Simulation summary

[PBEsol] ordered PbS0.5Se0.5 in R-3m, #166, +3% biaxial strain in the (0001) plane: cell length a = 4.372 Å, c = 20.10 Å, theoretical density = 7.870 g/cc, ⟨dNN⟩ = 3.010 Å, d_min(Se–first shell) = 3.068 Å, distance from Se to its farthest first-shell neighbor = 3.068 Å
[PBEsol] CsO12Os4Rb in I-4m2, #119, -2% biaxial strain in the (001) plane: cell length a = 7.014 Å, c = 10.27 Å, theoretical density = 7.702 g/cc, ⟨dNN⟩ = 2.012 Å, d_min(O–first shell) = 1.854 Å, out-of-plane strain normal to (001) = 1.565 %
[PBE+U] MnNaO4Ta in P4122, #91: cell length a = 6.481 Å, c = 8.714 Å
[PBE] antiperovskite La3InN in Pm-3m, at 1 GPa: cell length a = 5.118 Å, theoretical density = 6.758 g/cc, ⟨dNN⟩ = 2.771 Å [experimental value: La3InN (Pm-3m) at ambient pressure: a = 5.128 Å (diffraction); La3InN (cubic, Pm-3m) at ambient pressure: density = 6.821 g/cm³ (calculated from X-ray lattice parameter)]
[PBE] AlBi2FeO6 in P4/mmm, #123: cell length a = 3.805 Å, c = 7.713 Å, theoretical density = 8.875 g/cc, ⟨dNN⟩ = 2.058 Å, d_min(Al–first shell) = 1.896 Å, distance from Al to its farthest first-shell neighbor = 1.902 Å
[PBE] FeNiO3 in R-3: cell length a = 4.872 Å, c = 13.43 Å, theoretical density = 5.867 g/cc, ⟨dNN⟩ = 1.898 Å
[LDA] Ni4PtRuSi6 in I-42m, #121: cell length a = 5.298 Å, c = 11.23 Å, theoretical density = 7.372 g/cc, ⟨dNN⟩ = 2.306 Å
[r2SCAN] Ag3W4 in Fmm2, #42, -4.5% uniaxial strain along [001]: cell length a = 3.244 Å, lattice parameter b = 4.411 Å, c = 31.36 Å, theoretical density = 15.68 g/cc, ⟨dNN⟩ = 2.721 Å, d_min(Ag–first shell) = 2.737 Å
[PBE+U] MnO12Ru2Sr6 in C2/m, #12: cell length a = 16.82 Å, lattice parameter b = 5.645 Å, c = 6.841 Å, lattice angle β of the conventional cell = 113.5 °
[PBE+U] NaCrV2O6 in Cmm2: cell length a = 7.314 Å, lattice parameter b = 7.694 Å, c = 4.825 Å
[PBEsol] AlInO3 in P63/mmc, #194, +2% biaxial strain in the (0001) plane: cell length a = 3.320 Å, c = 11.69 Å, theoretical density = 5.653 g/cc, ⟨dNN⟩ = 1.941 Å, d_min(O–first shell) = 1.868 Å, distance from O to its farthest first-shell neighbor = 1.917 Å
[PBEsol] Ge2NiPt in Pmn21, #31, -3% uniaxial strain along [010]: cell length a = 3.666 Å, lattice parameter b = 5.330 Å, c = 5.999 Å, theoretical density = 11.30 g/cc, ⟨dNN⟩ = 2.418 Å, d_min(Pt–first shell) = 2.400 Å